DFT results

ferroelectric cesium dihydrogen phosphate, (001) biaxial strain, ε = -2.4%; PBEsol; average volume per atom: 14.1 Å^3/atom; vs expt.: unstrained CsH2PO4 (P21): volume = 14.64 Å³/atom (diffraction)